superlattice of alternating (001) layers of perovskite SrTiO3 and SrZrO3, 1 and 1 cation planes in turn, stress-free, space group Pc, pseudocubic axes a ≤ b / LDA (remark: not checked against measurements; its symmetry isn't settled) / unit-cell edge length a: 3.952 Å / lattice parameter b: 3.952 Å / lattice parameter c: 3.974 Å / volume per formula unit: 62.06 Å³ / mean metal–anion–metal bridging angle between octahedra: 162.0 degrees / maximum lattice angle deviation from 90°: 0.1 degrees
wurtzite-structure AlN containing 8.33 at.% zinc and 4.17 at.% tantalum relative to total cations, fully relaxed Al42Zn4Ta2N48 supercell, one special quasi-random structure / LDA (remark: not checked against measurements) / unit-cell edge length a: 3.114 Å / lattice constant c: 4.976 Å
Gd-doped layered hexagonal AlN (8.33% of cation sites, layers held flat), in-plane lattice fixed to that of wurtzite (0001) at -2% biaxial strain, one Al44Gd4N48 special quasirandom structure / r²SCAN (remark: not checked against measurements) / unit-cell edge length a: 3.109 Å / lattice constant c: 4.810 Å
PdH in Fm-3m / r²SCAN (remark: the lattice has imaginary phonons at 295 K in one or more functionals) / lattice parameter along the a axis: 4.102 Å [experiment: a = 4.085 Å (fcc)]
polar orthorhombic (Pca21) ZrO2 with Ca on 3.12% of the cation sites and compensating vacancies on 1.56% of the O sites, (111) film at +2% biaxial strain, one quasi-random Zr31CaO63 cell / PBEsol (remark: not checked against measurements) / unit-cell edge length a: 5.302 Å / lattice constant b: 5.097 Å / lattice constant c: 5.119 Å
rutile TiO2–GeO2 with (001) superlattice ordering, 1 and 3 cation planes in turn, stress-free, space group Cmmm, the ideal rutile cell's axes a ≤ b / PBEsol (remark: not checked against measurements) / unit-cell edge length a: 4.469 Å / lattice parameter b: 4.469 Å / lattice parameter c: 2.906 Å / volume per formula unit: 29.02 Å³ / maximum lattice angle deviation from 90°: 0.3 degrees
L12 Al3Sc / r²SCAN / lattice parameter along the a axis: 4.087 Å [experiment: a = 4.104 Å (cubic)]
Sc-doped layered hexagonal AlN (25% of cation sites, layers held flat), in-plane lattice fixed to that of wurtzite (0001) at -1% biaxial strain, one Al36Sc12N48 special quasirandom structure / r2SCAN+rVV10 (remark: not checked against measurements) / unit-cell edge length a: 3.188 Å / lattice constant c: 4.513 Å
La-substituted Al0.83Sc0.17N in the zinc blende structure, with a La cation site fraction of 12.5%, fully relaxed Al34Sc8La6N48 supercell, one special quasi-random structure / r²SCAN (remark: not checked against measurements) / unit-cell edge length a: 4.598 Å
layered hexagonal (held flat) AlN with Sc on 41.7% of the cation sites, with the dopants confined to every second basal plane, stress-free, Al28Sc20N48 cell / PBEsol / unit-cell edge length a: 3.480 Å / lattice constant c: 4.298 Å
polar orthorhombic (Pca21) Hf0.5Zr0.5O2 with uncompensated vacancies on 3.12% of the O sites, (001) film at 0% biaxial strain, one quasi-random Hf16Zr16O62 cell / r²SCAN (remark: not checked against measurements) / unit-cell edge length a: 5.261 Å / lattice constant b: 5.052 Å / lattice constant c: 5.060 Å
CsCl-type ScZn / RPBE / lattice parameter along the a axis: 3.392 Å [experiment: a = 3.35 Å (diffraction)]
halite-type Al0.75Sc0.25N with boron replacing 4.17% of the host cations, fully relaxed Al34Sc12B2N48 supercell, one special quasi-random structure / r²SCAN (remark: not checked against measurements) / unit-cell edge length a: 4.182 Å
wurtzite Zn0.67Mg0.33O with Sr on 4.17% of the cation sites, stress-free, one quasi-random Zn30Mg16Sr2O48 cell / PBEsol (remark: not checked against measurements) / unit-cell edge length a: 3.277 Å / lattice constant c: 5.195 Å
cubic Si in Fd-3m, #227, P = 8 GPa, hydrostatic and constant / PBEsol / lattice parameter along the a axis: 5.305 Å
Pca21-phase Hf0.5Zr0.5O2 doped with 12.5% Gd and 6.25% Ge (cation-site basis) and containing 3.12% compensating O vacancies (O-site basis), fully relaxed Hf13Zr13Gd4Ge2O62 supercell, one special quasi-random structure / PBEsol (remark: not checked against measurements) / unit-cell edge length a: 5.237 Å / lattice constant b: 5.097 Å / lattice constant c: 5.112 Å
layered hexagonal (held flat) AlN with Zn on 4.17% of the cation sites and Zr on 4.17% of the cation sites, stress-free, one quasi-random Al44Zn2Zr2N48 cell / r2SCAN+rVV10 (remark: not checked against measurements) / unit-cell edge length a: 3.315 Å / lattice constant c: 4.194 Å
zinc blende GaN with Sc on 37.5% of the cation sites, stress-free, one quasi-random Ga30Sc18N48 cell / r2SCAN+rVV10 / unit-cell edge length a: 4.630 Å
wurtzite-structure AlN containing 8.33 at.% magnesium and 8.33 at.% hafnium relative to total cations, (0001) thin film under -3% biaxial strain, one quasirandom Al40Mg4Hf4N48 supercell / PBEsol (remark: not checked against measurements) / unit-cell edge length a: 3.084 Å / lattice constant c: 5.117 Å
rock salt GaN with Y on 41.7% of the cation sites, stress-free, one quasi-random Ga28Y20N48 cell / r2SCAN+rVV10 (remark: not checked against measurements) / unit-cell edge length a: 4.609 Å
Mg/Ti co-doped zinc-blende GaN (12.5% Mg and 12.5% Ti, as fractions of cation sites), fully relaxed Ga36Mg6Ti6N48 supercell, one special quasi-random structure / r2SCAN+rVV10 (remark: not checked against measurements) / unit-cell edge length a: 4.526 Å
Ca/Zr co-doped zinc-blende GaN (12.5% Ca and 12.5% Zr, as fractions of cation sites), fully relaxed Ga36Ca6Zr6N48 supercell, one special quasi-random structure / LDA (remark: not checked against measurements) / unit-cell edge length a: 4.602 Å
(Mg, Zr) co-doped layered hexagonal GaN with 12.5% Mg and 12.5% Zr on the cation sites, layers held flat, fully relaxed Ga36Mg6Zr6N48 supercell, one special quasi-random structure / r2SCAN+rVV10 (remark: not checked against measurements) / unit-cell edge length a: 3.395 Å / lattice constant c: 4.637 Å
In-doped layered hexagonal Al0.83Sc0.17N (4.17% of cation sites, layers held flat), fully relaxed Al38Sc8In2N48 supercell, one special quasi-random structure / r²SCAN (remark: not checked against measurements) / unit-cell edge length a: 3.380 Å / lattice constant c: 4.267 Å